DFT results

Formula	Symmetry	System	Theory	Result	expt.
CuC$_{2}$NH$_{2}$Br	P$\bar{1}$	-1.2% biaxial strain in the (010) plane	r²SCAN+D3(BJ)	calculated smallest direct gap 1.289 eV	-
Zn$_{2}$CdHgS$_{3}$Se	Pm	+2.4% biaxial strain in the (001) plane	GW (G0W0 from HSE06)	calculated smallest direct gap 1.787 eV	-
Ga$_{5}$Sb$_{2}$As$_{3}$	I$\bar{4}$m2	-	B1WC	calculated smallest direct gap 0.744 eV	GaAs0.6Sb0.4 (alloy, F-43m): band gap 0.95 eV (298 K, E0 transition; flash-evaporated films and bulk samples, optical measurement)
Li2O	Fm-3m	+2.4% uniaxial strain along [110]	DFT-r2SCAN	calculated smallest direct gap 6.202 eV	-
Cd$_{5}$MgS$_{6}$	C2/m	-	WC	calculated smallest direct gap 0.365 eV	-
Ba3Sc2Cu2O5S2	I4/mmm	-2.25% uniaxial strain along [001], other dimensions held	evGW@r²SCAN	calculated smallest direct gap 3.171 eV	unstrained Ba3Sc2Cu2O5S2 (I4/mmm): band gap 3.24 eV (powder, diffuse reflectance)
Cd$_{4}$Hg$_{2}$S$_{4}$TeSe	P1	+3% biaxial strain in the (001) plane	DFT-HSE06	calculated smallest direct gap 0.997 eV	-
Ag2CdGeSe2Te2	Fmm2	on the lattice of Ag2CdSiSe2Te2	DFT-HSE06	calculated smallest direct gap 0.494 eV	-
CaWSe$_{4}$	I4$_{1}$/a	-	DFT-HSE06	calculated smallest direct gap 1.161 eV	-
TiSiO$_{4}$	I$\bar{4}$	+1.5% biaxial strain in the (001) plane	HSE12s	calculated smallest direct gap 6.391 eV	-
Sr3BaO4	Pm-3m	-	sX-LDA	calculated smallest direct gap 3.650 eV	-
Mg2PbSiSb4	I-4	-1.6% biaxial strain in the (001) plane	HSE12	calculated smallest direct gap 1.085 eV; elastic strain energy 3.033 meV atom⁻¹; average in-plane stress (tensile positive) -0.934 GPa	-